DFT results

Within MACE-MPA-0 (machine-learned potential), HfTiSn2O8 [P3m1] (+1% uniaxial strain along [0001]) is found to have a V/N of 28.9 A^3/atom.
Within WC, BeCd3O4 [I-42m] is found to have a V/N of 13.2 A^3/atom.
HgIn [R-3m] was studied in PBE, where its V/N equals 27.3 A^3/atom. In the lab, it shows a volume of 24.34 Å³/atom (diffraction).
h-BN [P63/mmc] (+1.2% uniaxial strain along [1-100]) was studied in GFN1-xTB (tight binding), where its V/N equals 9.3 A^3/atom. In the lab, unstrained BN (P63/mmc) shows a volume of 9.04 Å³/atom (diffraction).
gamma-MgH2 [Pbcn] (Pbcn before structural optimization) was studied in vdW-DF, where its V/N equals 10.4 A^3/atom. Measurements on MgH2 (P42/mnm) find a volume of 10.27 Å³/atom (diffraction).
cubic perovskite SrNbO3 was studied in r²SCAN, where its V/N equals 13.2 A^3/atom. In the lab, SrNbO3 (Pnma) shows a volume of 13.07 Å³/atom (diffraction).
wurtzite InN [P63mc] (+1.5% uniaxial strain along [1-100]) was studied in PET-OMat-S (machine-learned potential), where its V/N equals 16.2 A^3/atom. As measured, unstrained InN (P63mc) has a volume of 15.39 Å³/atom (diffraction).
Within PET-MAD-S 1.6 (machine-learned potential), Hg2SSe [P63mc] is found to have a V/N of 27.9 A^3/atom.
Within PET-OMat-S (machine-learned potential), GaAlBi2 [P3m1] is found to have a V/N of 33.8 A^3/atom.
θ-Al2O3 [C2/m] (under an applied pressure of 2.5 GPa) was studied in PET-OMAD-S+D3(BJ) (machine-learned potential), where its V/N equals 9.2 A^3/atom. Experimentally, Al2O3 (C2/m) at ambient pressure has a volume of 9.37 Å³/atom (diffraction).
Eu5CuPb3 [P63/mcm] was studied in PBE+U, where its V/N equals 34.2 A^3/atom.
Heusler Ni2MnGe [Fm-3m] was studied in CHGNet 0.3.0 (machine-learned potential), where its V/N equals 12.1 A^3/atom.
Within SevenNet-0 (machine-learned potential), ordered Hf0.5Zr0.5Si0.5Ge0.5O4 [I-4m2] is found to have a V/N of 11.6 A^3/atom.
Within SevenNet-0 (machine-learned potential), Mo2Ru3 [R-3m] (-1% biaxial strain in the (10-10) plane) is found to have a V/N of 14.7 A^3/atom.
MgZn5O6 [P31m] (biaxially strained by -1% in the (10-10) plane) was studied in LDA, where its V/N equals 11.2 A^3/atom.
Zn6SSe5 [P3m1] was studied in PET-OMat-S (machine-learned potential), where its V/N equals 23.1 A^3/atom.
Within PBEsol, ZrSi3O8 [R3m] is found to have a V/N of 20.1 A^3/atom.
MgScGaO4 [Imma] was studied in PBEsol, where its V/N equals 11.2 A^3/atom.
Within GFN1-xTB (tight binding), B4N3As [Pmm2] is found to have a V/N of 7.6 A^3/atom.
ordered KTa0.5Nb0.5O3 [R3m] was studied in SevenNet-l3i5 (machine-learned potential), where its V/N equals 13.4 A^3/atom.
Within vdW-DF-cx, Pb4Sb2S5Te2 [R-3m] is found to have a V/N of 27.9 A^3/atom.
Within PBE, VWC [Pmn21] is found to have a V/N of 11.8 A^3/atom.
Pb2BiTaO6 [P4/mmm] was studied in CHGNet 0.3.0 (machine-learned potential), where its V/N equals 15.6 A^3/atom.
Within rev-vdW-DF2, SnCdS2 [P4mm] (at 1 GPa) is found to have a V/N of 23.3 A^3/atom.
ordered Sn0.5Ge0.5HfO4 [Cmm2] (under an applied pressure of 8 GPa) was studied in PBE, where its V/N equals 11.6 A^3/atom.
Within MACE-MPA-0 (machine-learned potential), WTiV2O8 [P2/m] is found to have a V/N of 11.1 A^3/atom.
CrZrCN [R3m] (biaxially strained by -1.5% in the (0001) plane) was studied in SevenNet-0 (machine-learned potential) (remark: not the ground state), where its V/N equals 10.5 A^3/atom.
Within PBE, cubic CsPbCl3 [Pm-3m] (at 2 GPa) is found to have a V/N of 34.8 A^3/atom. In the lab, CsPbCl3 (Pm-3m) at ambient pressure shows a volume of 35.22 Å³/atom (diffraction).
SnMoS4 [P-6m2] was studied in PBE+D3(BJ), where its V/N equals 19.4 A^3/atom.
Within PBEsol, In4AlAs5 [R3m] is found to have a V/N of 27.8 A^3/atom.
Within LDA, NbHfS4 [P-3m1] is found to have a V/N of 18.9 A^3/atom.
anatase TiO2 [I41/amd] (+3% biaxial strain in the (001) plane) was studied in Buckingham (force field), where its V/N equals 11.7 A^3/atom. In the lab, unstrained TiO2 (I41/amd) shows a volume of 11.17 Å³/atom (diffraction).